Zr3CoPtNiAl3 [P-6] | DFT-r2SCAN | near-Fermi-level density of states (DOS, window half-width ≈ 0.2 eV): 0.430 states/eV per atom
Ga3B4P7 [I-4m2] | DFT-PBEsol | bulk modulus B0: 124 GPa
tiemannite (HgSe) | DFT-PBEsol | average volume per atom: 29 Å³ per atom; vs measured: volume = 28.07 Å³/atom (diffraction)
KNa2Au3SbAs [R3m] | DFT-HSE06 | calculated band gap: 0.6 eV
Rh3CuAl4 [P4/mmm] | DFT-r2SCAN | lattice parameter a: 2.962 Å | c-axis lattice parameter: 11.98 Å | ρ: 7.588 g/cc | mean nearest-neighbour distance: 2.572 Å
MnGeN2 [P63/mmc], lattice fixed to that of CoGeN2 | DFT-r2SCAN (remark: without LO-TO splitting) | highest phonon wavenumber at q = 0 (without LO–TO splitting): 845 cm⁻¹
Sr2TaNO3 [Cmcm] | SevenNet-0 (machine-learned potential) | average volume per atom: 15 Å³ per atom
SiGe9 [I-4m2] | DFT-r2SCAN | lowest q = 0 optical phonon frequency ν_opt (minus sign if imaginary): 66.72 cm⁻¹
Al4InNPAs3 [Cm] | DFT-PBEsol | lowest q = 0 optical phonon frequency ν_opt (minus sign if imaginary): 73.12 cm⁻¹
Ti2FeIr2NiAl2 [P-4m2] | DFT-HSE06 (remark: without LO-TO splitting) | highest phonon wavenumber at q = 0 (without LO–TO splitting): 422 cm⁻¹
ZnO, ε_[1-100] = +1%, uniaxial | HISS | average volume per atom: 12 Å³ per atom; vs measured: unstrained ZnO (P63mc): volume = 11.90 Å³/atom (293 K, diffraction)
AlAs, ε_[110] = +3%, uniaxial | DFT-HSE06 | calculated direct band gap: 2.629 eV; vs measured: unstrained AlAs (zincblende, F-43m): smallest direct gap = 3.0 eV
Mg2ScWS3O3 [P1] | DFT-r2SCAN | formation energy: -2.0 eV atom⁻¹
ordered Cd0.6Zn0.4Se0.2Te0.8 [I-4m2] | DFT (LDA) | average volume per atom: 29 Å³ per atom
Ta4Ti3 [P6/mmm], lattice fixed to that of Ta4V3 | r2SCAN+SOC | calculated band gap: 0.0 eV
ordered Hg0.2Zn0.8S0.2Se0.8 [R3m], under biaxial strain of -0.5% in the (10-10) plane | CAM-B3LYP | calculated band gap: 3.7 eV
ordered HfPtSe3.5Te0.5 [Pm] | rVV10 | average volume per atom: 25 Å³ per atom
ordered SnS1.5Se0.5 [P-3m1] | r2SCAN+D3(BJ) | average volume per atom: 24 Å³ per atom
Ca4In [I4/m] | DFT-HSE06 (remark: without LO-TO splitting) | highest phonon wavenumber at q = 0 (without LO–TO splitting): 167 cm⁻¹
MgSc2O4 [Cmcm] | DFT-r2SCAN | average electron effective mass: 1.13 m_0
Pb2C [I-4m2] | DFT-r2SCAN | lowest q = 0 optical phonon frequency ν_opt (minus sign if imaginary): 17.94 cm⁻¹
TaVMoRu [P4mm] | DFT (LDA) | formation energy: -0.2 eV atom⁻¹
Hf2Zr3Zn [P4/mmm] | DFT-r2SCAN | phonon-limited basal-plane resistivity at 300 K: 60.05 μΩ cm | e-ph resistivity at 300 K (I ∥ c): 99.00 μΩ cm | electron-phonon coupling strength λ: 1.107 | electron mean free path λ (300 K): 1.876 nm
Na2LiMoF6 [Fm-3m] | AM05 (remark: without LO-TO splitting) | highest phonon wavenumber at q = 0 (without LO–TO splitting): 568 cm⁻¹